- rhombohedral Ge3Si in No. 160, sheared by +1.2% between the [0001] and [11-20] axes: PBEsol (remark: without LO-TO splitting) ω_max(Γ) 396 cm⁻¹
- tetragonal VNbO4 in No. 115: PBE magnetization M 0.33 Bohr magnetons per atom
- rhombohedral GeSi5N8 in No. 166, -2% (0001) biaxial strain: PBEsol volume per atom 8.3 Å³ per atom
- galena (PbS) in Fm-3m, +1.6% uniaxial strain along [001]: PW91 conduction-band effective mass 0.16 m₀; vs measured: PbS (Fm-3m): electron mass = 0.16 m_e (300 K, n-type, 1-17e17 cm-3, apparent Faraday mass assuming spherical energy surfaces, Faraday rotation)
- SnGeO4, two-dimensional (2D) nanosheet: PET-MAD-S 1.6 (machine-learned potential) average in-plane Young's modulus Y2D 144.1 N/m
- tetragonal IrNi2Cu2 in No. 139: vdW-DF-C09 magnetization M 0.22 Bohr magnetons per atom
- orthorhombic WMoN2 in No. 25: LDA computed VBM–CBM gap 0.00 eV
- cubic perovskite barium titanium oxide, +2.4% biaxial strain parallel to (111), zero out-of-plane strain: rigid-ion Morse (force field) strain energy Es 17.77 meV/atom, mean in-plane stress σ∥ (positive = tensile) 8.728 GPa
- monoclinic GaAlP2 in No. 8: r²SCAN (remark: doubtful: it includes the strain energy of another functional's geometry) formation enthalpy -0.62 eV/atom
- B1 magnesium telluride, +1.5% biaxial strain parallel to (001), zero out-of-plane strain: HSE06@PBE computed VBM–CBM gap 0.99 eV; vs measured: unstrained MgTe (F-43m): band gap = 3.6 eV
- Fe3Co2Pt in P-3m1, +3.38% shear strain between [11-20] and [0001]: PBE density of states within about 0.2 eV of the Fermi energy 0.985 states/eV per atom, spin polarisation near the Fermi level -72.21 %, maximum site-projected spin moment 2.797 Bohr magnetons
- trigonal PtZnGe2 in No. 164: PBE density of states within about 0.2 eV of the Fermi energy 0.421 states/eV per atom, average vF 7.499 10⁵ m/s, Voigt–Reuss–Hill shear modulus 26.00 GPa, aggregate Young's modulus Y (VRH) 70.53 GPa, stiffness matrix element C11 108.3 GPa, stiffness matrix element C12 73.67 GPa
- trigonal Mg3P2 (magnesium phosphide) in No. 164: HSEsol computed smallest direct gap 2.553 eV; vs measured: Mg3P2 (Ia-3): band gap = 1.6 eV (approximate value)
- CaCdF4 in Cmmm: r²SCAN conduction-band effective mass 0.57 m₀
- Y2O3 in P21/m, +0.75% biaxial strain in the (010) plane: r²SCAN orientationally averaged effective hole mass (harmonic average) 1.260 m₀, strain energy Es 1.465 meV/atom, mean in-plane stress σ∥ (positive = tensile) 2.550 GPa
- face-centered cubic iridium: PBE bulk modulus K 354 GPa; vs measured: bulk modulus = 360 GPa (fcc, powder, 298 K, XRD compression EoS fit)
- trigonal Au2In6Sn in No. 164, -2.4% (0001) biaxial strain: PBEsol (remark: doubtful) density of states within about 0.4 eV of the Fermi energy 0.346 states/eV per atom, strain energy Es 8.684 meV/atom
- monoclinic Mg2CdZn5O8 in No. 8, +0.5% (001) biaxial strain: LDA volume per atom 12.0 Å³ per atom
- wurtzite GaAs in P63mc, +1.5% biaxial strain in the (0001) plane, other dimensions held: PET-OMAD-S (machine-learned potential) strain energy Es 5.085 meV/atom, mean in-plane stress σ∥ (positive = tensile) 2.281 GPa
- ScPb2TaO6 in Pmm2, -1% uniaxial strain along [001]: MACE-MPA-0 (machine-learned potential) volume per atom 14.2 Å³ per atom
- orthorhombic Cu2HOI in No. 62: PBEsol volume per atom 17.2 Å³ per atom
- rhombohedral Hg2SeTe in No. 160, +2% (10-10) biaxial strain: MACE-MPA-0+D3(BJ) (machine-learned potential) volume per atom 33.1 Å³ per atom
- TiVMnFe in P4mm: PET-OMat-S (machine-learned potential) volume per atom 12.4 Å³ per atom
- hexagonal InScO3 in No. 194, lattice parameters set to InGaO3 values: PBE (remark: without LO-TO splitting) ω_max(Γ) 713 cm⁻¹
- delta-gallium(II) selenide in No. 186, uniaxial strain ∥ [11-20]: +1%: rev-vdW-DF2 conduction-band effective mass 0.09 m₀; vs measured: unstrained GaSe (phase not stated): electron mass = 0.17 m_e (in the basal plane, direct-gap conduction band minimum)
- cubic Ba2ZrSnO6 in No. 225: PBE static dielectric constant κ 28.0
- anti-CdI2-type dititanium oxide in No. 164, +0.5% (0001) biaxial strain: rev-vdW-DF2 density of states within about 0.2 eV of the Fermi energy 0.368 states/eV per atom
- tetragonal RuNi3Si8 in No. 123: r²SCAN volume per atom 13.4 Å³ per atom
- HfTi3Si4 in P21/m, -1.5% biaxial strain in the (001) plane: PBE density of states within about 0.4 eV of the Fermi energy 0.385 states/eV per atom, strain energy Es 7.669 meV/atom, mean in-plane stress σ∥ (positive = tensile) -4.971 GPa
- hexagonal NbSbBr in No. 187, -1% (0001) biaxial strain: LDA density of states within about 0.2 eV of the Fermi energy 0.685 states/eV per atom
- tetragonal MnZn3 in No. 123, +1.6% (001) biaxial strain: LDA magnetization M 0.00 Bohr magnetons per atom
- trigonal AuCuSn2 in No. 164: PBE (remark: doubtful: it includes the strain energy of another functional's geometry) formation enthalpy -0.03 eV/atom